Computed values

At the GFN1-xTB (tight binding) level, B₆N₅P [R32] (at 4 GPa) shows an electron band mass of 1.07 mₑ.

According to GFN1-xTB (tight binding), Ge₅Si₂C [P3m1] has a volume per atom of 20.9 Å3/atom.

At the DFT (r2SCAN) level, rutile TiO2 [P42/mnm] (-1% biaxial strain in the (001) plane) shows a strain energy of 2.544 meV per atom and a mean in-plane normal stress in the tension-positive convention of -3.985 GPa.

According to DFT (r2SCAN), Hf₂Ti₃N₅ [I4/mmm] (ε_[100] = +0.75%, uniaxial) has a mean density of states in a window of roughly ±0.2 eV centred on EF of 0.365 states/eV per atom.

At the GW (G0W0@PBE) level, cubic aluminum monophosphide shows a calculated direct band gap of 4.215 eV. When it is measured, the smallest direct gap is 3.62 eV (zincblende, 300 K, excitonic gap, photoluminescence).

At the DFT-PBE level, InGaNAs [R3m] (remark: doubtful) shows a mean carrier speed at the Fermi energy of 3.464 10⁵ m/s.

According to DFT-PBEsol, CoAsO₃ [R3c] (remark: doubtful: the average over energy may be far from the value at the Fermi level itself, and can even change the other way) has a mean density of states in a window of roughly ±0.4 eV centred on EF of 0.432 states/eV per atom.

At the DFT-PBEsol level, AuCu3-type YSn3 [Pm-3m] shows an E_form of -0.52 eV atom⁻¹. Measurements on YSn3 (Pm-3m) find a formation enthalpy of -209.2 kJ/mol (calorimetry).